First-principles data

ordered In0.4Al0.6As (space group R3m), (11-20) surface plane, 6.2 Å thick
functional: PBE
calculated energy band gap: 0.37 eV

Pb6Sn2Se3Te5 (space group Amm2)
functional: PBEsol
calculated energy band gap: 0.00 eV

SnBiSbTe4 (space group P21/m), 2D sheet, 1-layer
functional: HSE06@PBE
calculated energy band gap: 0.90 eV

β-RuP4, (010) surface plane, 13.2 Å thick
functional: PBE0@PBE
calculated energy band gap: 1.42 eV
observed: bulk RuP4 (h, triclinic, P-1): band gap = 0.64 eV (powder, 400 to 550 K, thermal gap, twice the resistivity activation energy, resistivity vs temperature)

InSbTe3 (space group C2/m), 2D sheet, 2 monolayers
functional: LDA
calculated energy band gap: 0.00 eV

ordered Sn0.5Ge0.5Se2 (space group C2/m), 2D sheet, 1-layer
functional: PBE+D3(BJ)
calculated energy band gap: 0.18 eV

Mg6SiSn2 (space group Immm)
functional: TPSS
calculated energy band gap: 0.00 eV

GeSb2S2Te2 (space group R3m), sheet, 1 layer
functional: HSE06
calculated energy band gap: 1.19 eV

LaPt2Si2 (space group P4/nmm), (110) surface plane, 8.5 Å thick
functional: r2SCAN+SOC
calculated energy band gap: 0.00 eV
observed: bulk LaPt2Si2 (P4/nmm): band gap = 0 eV (a metal, no gap)

CdTe, (110) surface plane, 14.0 Å thick
functional: HSE06@PBE
calculated energy band gap: 1.77 eV
observed: bulk CdTe (cubic, F-43m): band gap = 1.44 eV (direct)

corundum-type In2S3, (10-11) surface plane, 5.5 Å thick
functional: HSE06@PBE
calculated energy band gap: 2.30 eV
observed: bulk In2S3 (I41/amd): band gap = 2.12 eV (powder, optical characterisation)

GaSe, 2D sheet
functional: PBEsol
calculated energy band gap: 1.87 eV

Cs2SnI6 double perovskite, (111) surface plane, 13.9 Å thick
functional: HSE06@PBE
calculated energy band gap: 1.21 eV

MgSn3O4 (space group Pmm2), sheet, 2 layers
functional: HSE06
calculated energy band gap: 1.69 eV

InSb
functional: BLYP
calculated energy band gap: 0.00 eV
observed: band gap = 0.17 eV (zincblende, 300 K)

ScAlO3 (space group C2/m), (001) surface plane, 12.8 Å thick
functional: PBEsol
calculated energy band gap: 3.79 eV

ordered Ga0.75Al0.25N (space group Cm), (010) surface plane, 8.0 Å thick
functional: HSE06@PBE
calculated energy band gap: 3.05 eV
observed: Ga0.75Al0.25N (alloy): optical gap = 4.2 eV (film, nanostructure, 10 K, approximate absorption edge, waveguide layer in GaN quantum dot heterostructure, photoluminescence excitation)

HfPtS4 (space group P2/m), 2D sheet, 1-layer
functional: HSE06
calculated energy band gap: 1.59 eV

BaCP2 (space group R-3m)
functional: PBE
calculated energy band gap: 0.67 eV

InAlS3 (space group Cm), 2D sheet, 1-layer
functional: HSE06
calculated energy band gap: 2.14 eV

ordered Si0.75Ge0.25 (space group P-4m2)
functional: HSE06
calculated energy band gap: 0.93 eV

B1 ScN, (001) surface plane, 4.5 Å thick
functional: PBE
calculated energy band gap: 0.49 eV
observed: bulk ScN (Fm-3m): band gap = 0.9 eV

SiGe3O8 (space group C2)
functional: PBE
calculated energy band gap: 3.84 eV

Li2MnCoP2 (space group P-4m2)
functional: r²SCAN
calculated energy band gap: 0.00 eV

cubic diamond (C), (110) surface plane, 5.0 Å slab, dangling bonds saturated with H
functional: HSE06@PBE
calculated energy band gap: 3.17 eV
observed: bulk C (diamond, Fd-3m): band gap = 5.48 eV (298 K)

Al8C3Ge3 (space group Cm)
functional: PBEsol
calculated energy band gap: 0.00 eV

RhPt (space group P4/mmm), (110) surface plane, 7.7 Å thick
functional: LDA
calculated energy band gap: 0.00 eV

BaTeS2 (space group P-421m), (100) surface plane, 7.2 Å thick
functional: PBE
calculated energy band gap: 1.46 eV

GaBNP (space group Pmn21)
functional: WC
calculated energy band gap: 0.91 eV

ordered Mg0.5Zn0.5O (space group P3m1)
functional: HSE06
calculated energy band gap: 3.52 eV
observed: Mg0.5Zn0.5O (alloy): band gap = 4.5 eV (film, metastable solid solution)

CuAl2-type AgIn2, (101) surface plane, 6.5 Å thick
functional: PBEsol
calculated energy band gap: 0.00 eV
observed: bulk AgIn2 (C16, I4/mcm): band gap = 0 eV (a metal, no gap)

WN (space group P63mc), (10-10) surface plane, 10.0 Å thick
functional: r²SCAN
calculated energy band gap: 0.00 eV